{"compound": "AlIn2P2Sb", "space_group": "Imm2", "system": "uniaxial [001] strain of +2%", "method": "r2SCAN", "length of lattice vector a [Å]": 4.176, "b lattice parameter [Å]": 4.222, "lattice parameter c [Å]": 18.33, "density [g/cm^3]": 4.525, "mean nearest-neighbour distance [Å]": 2.541, "shortest Al nearest-neighbour distance [Å]": 2.444}
{"compound": "ZrBa2Si2O8", "space_group": "P4bm", "system": "biaxially strained by +3% in the (001) plane", "method": "PBE", "length of lattice vector a [Å]": 9.107, "lattice parameter c [Å]": 5.094, "density [g/cm^3]": 4.323, "mean nearest-neighbour distance [Å]": 1.851, "shortest Si nearest-neighbour distance [Å]": 1.606, "maximum first-shell bond length around silicon [Å]": 1.702}
{"compound": "titanium niobium nitride TiNbN2", "space_group": "P4/mmm", "system": "biaxially strained by -0.75% in the (001) plane", "method": "PBE", "length of lattice vector a [Å]": 3.051, "lattice parameter c [Å]": 4.339, "density [g/cm^3]": 6.939, "mean nearest-neighbour distance [Å]": 2.157, "shortest Ti nearest-neighbour distance [Å]": 2.157, "maximum first-shell bond length around titanium [Å]": 2.169}
{"compound": "titanium(IV) oxide-II", "space_group": "Pbcn", "system": "uniaxial [010] strain of +2%", "method": "PBEsol", "length of lattice vector a [Å]": 4.504, "b lattice parameter [Å]": 5.608, "lattice parameter c [Å]": 4.866, "density [g/cm^3]": 4.316, "mean nearest-neighbour distance [Å]": 1.870, "shortest O nearest-neighbour distance [Å]": 1.870, "expt.": "TiO2 (Pbcn): a = 4.531, b = 5.501, c = 4.906 Å (powder, on the paper's own axes); unstrained TiO2 (srilankite, Pbcn): density = 4.37 g/cm³"}
{"compound": "PdTe2 (palladium ditelluride)", "space_group": "P-3m1", "system": "biaxially strained by -2% in the (0001) plane", "method": "PBE", "length of lattice vector a [Å]": 4.007, "lattice parameter c [Å]": 5.320, "density [g/cm^3]": 8.118, "mean nearest-neighbour distance [Å]": 2.714, "shortest Pd nearest-neighbour distance [Å]": 2.714, "maximum first-shell bond length around palladium [Å]": 2.714, "expt.": "unstrained PdTe2 (CdI2 type, P-3m1): density = 8.29 g/cm³ (polycrystal); unstrained PdTe2 (P-3m1): a = 4.03, c = 5.12 Å"}
{"compound": "Mo-Ru-Co compound Mo3Ru3Co", "space_group": "R3m", "system": "biaxially strained by +3% in the (0001) plane", "method": "PBEsol", "length of lattice vector a [Å]": 2.780, "lattice parameter c [Å]": 45.12, "density [g/cm^3]": 10.72, "mean nearest-neighbour distance [Å]": 2.650, "shortest Mo nearest-neighbour distance [Å]": 2.617, "maximum first-shell bond length around molybdenum [Å]": 2.780}
{"compound": "TaOS", "space_group": "Cmmm", "method": "PBE", "length of lattice vector a [Å]": 6.793, "b lattice parameter [Å]": 8.591, "lattice parameter c [Å]": 3.210, "density [g/cm^3]": 8.121, "mean nearest-neighbour distance [Å]": 2.192, "shortest Ta nearest-neighbour distance [Å]": 2.058}
{"compound": "niobium vanadium oxide NbVO4", "space_group": "I4_1md", "system": "uniaxial [001] strain of -3%", "method": "PBEsol", "length of lattice vector a [Å]": 6.684, "lattice parameter c [Å]": 5.711, "density [g/cm^3]": 5.412, "mean nearest-neighbour distance [Å]": 1.947, "shortest V nearest-neighbour distance [Å]": 1.948, "maximum first-shell bond length around vanadium [Å]": 1.980}
{"compound": "Tl5CrO4", "space_group": "Pmmn", "method": "PBE+U", "length of lattice vector a [Å]": 7.333, "b lattice parameter [Å]": 7.537, "lattice parameter c [Å]": 9.380}
{"compound": "ordered Ta0.5Nb0.5P", "space_group": "Imm2", "system": "uniaxial [010] strain of +0.75%", "method": "PBE", "length of lattice vector a [Å]": 3.326, "b lattice parameter [Å]": 3.373, "lattice parameter c [Å]": 11.40, "density [g/cm^3]": 8.718, "mean nearest-neighbour distance [Å]": 2.538, "shortest P nearest-neighbour distance [Å]": 2.535}
{"compound": "TaNbO5", "space_group": "Pmn21", "system": "-3% biaxial strain in the (001) plane", "method": "PBEsol", "length of lattice vector a [Å]": 3.719, "b lattice parameter [Å]": 3.784, "lattice parameter c [Å]": 13.30, "density [g/cm^3]": 6.279, "mean nearest-neighbour distance [Å]": 1.900, "shortest O nearest-neighbour distance [Å]": 1.851}
{"compound": "Ga2In2Se3Te", "space_group": "P3m1", "system": "biaxially strained by -4.5% in the (0001) plane", "method": "PBE+D3(BJ)", "length of lattice vector a [Å]": 3.789, "lattice parameter c [Å]": 16.95, "density [g/cm^3]": 5.780, "mean nearest-neighbour distance [Å]": 2.566, "shortest Ga nearest-neighbour distance [Å]": 2.485, "maximum first-shell bond length around gallium [Å]": 2.611}